Ca3Pd2Bi3 (space group Cmcm)
functional: r²SCAN
E_f: -0.83 eV per atom

Ba11(CN2)2N6 (space group P4_2nm)
functional: PBEsol
computed direct gap E_g^dir: 0.86 eV

ordered Mg0.2Cd0.8Se (space group I-4)
functional: r2SCAN+rVV10
density: 5.17 g/cm3
E_hull (compound itself excluded from the hull): 6 meV atom⁻¹
atomisation energy per atom: 2.93 eV per atom

MnCoAs (space group Pnma), (210) surface
functional: r²SCAN
workfunction: 4.42 eV

SnGe2O6 (space group P4_2/mnm), carriers: electrons
functional: PBEsol, with HSE06's band energies
acoustic phonon contribution to electron resistivity (to the nearest 5%): 5 %
n-type density-of-states effective mass from HSE06 bands: 0.25 m_e

TaNb2Mo2 (space group Cmcm)
functional: Meep, on r2SCAN
dense L/S contrast of the mask: 90.7 %
mask's best-focus shift between two pitches: 13.6 nm

Ga4SnSb2Se (space group I-42m)
functional: r²SCAN
density: 5.36 g/cm3
E_hull (compound itself excluded from the hull): 44 meV atom⁻¹
atomisation energy per atom: 3.03 eV per atom

Sc2SbS (space group R-3m), spin-orbit: if heavy
functional: derived from Eliashberg theory (on r2SCAN's linear response, with PBEsol's spin-orbit correction)
superconducting thermodynamic critical field B_c at T = 0 K: 7 mT

ordered Cd0.8Zn0.2Te (space group R3m)
functional: HSE06
average volume per atom: 34.1 Å³/atom

MgIn2Te4 (space group I-4)
functional: HSE06
computed direct gap E_g^dir: 2.03 eV
computed band gap with SOC: 1.72 eV

ThAl2 (space group Fd-3m)
functional: r²SCAN
average volume per atom: 21.6 Å³/atom
measured: ThAl2 (P6/mmm): volume 23.13 Å³/atom (diffraction)

Mg2CdO3 (space group Immm)
functional: r2SCAN0
net spin moment: 0.00 Bohr magnetons per atom

MgTi4N2 (space group Cmcm), (021) surface
functional: r²SCAN
surface energy γ: 1.67 J/m²

wurtzite ZnSe (space group P63mc)
functional: HSE06
lattice thermal conductivity along the a axis at 300 K from the Boltzmann transport equation with HSE06: 16.21 W/mK
HSE06 phonon thermal conductivity in the b direction at 300 K from Boltzmann transport theory: 16.21 W/mK
κ_L along c at 300 K (HSE06, phonon BTE): 17.11 W/mK
Λ at κ_cum/κ_L = 0.5 (HSE06 phonon BTE, 300 K): 96.2 nm
direction-averaged LTC in the isotopically pure limit at 300 K (phonon BTE at the HSE06 level): 17.52 W/mK
4ph share of the total scattering rate of heat-carrying phonons at 300 K (HSE06 phonon BTE): 16.2 %
measured: ZnSe (sphalerite, F-43m): thermal conductivity 19 W/(m K)

InAl2F9 (space group P321)
functional: r²SCAN
compression modulus: 27 GPa

β-Li2TiO3
functional: Boltzmann equation in r2SCAN
highest-to-lowest directional ratio of lattice thermal conductivity κ_l at 300 K obtained by solving the BTE with r2SCAN force constants: 1.51
lowest directional κ_L at 300 K (r2SCAN, phonon BTE): 2.30 W/mK
⟨Γ/ω⟩ (phonon BTE, r2SCAN, 300 K): 7.18 %
r2SCAN direction-averaged lattice thermal conductivity κ_L at 300 K: 2.98 W/mK
measured: thermal conductivity 3 W/(m K) (polycrystal, 300 K, laser flash diffusivity and heat capacity)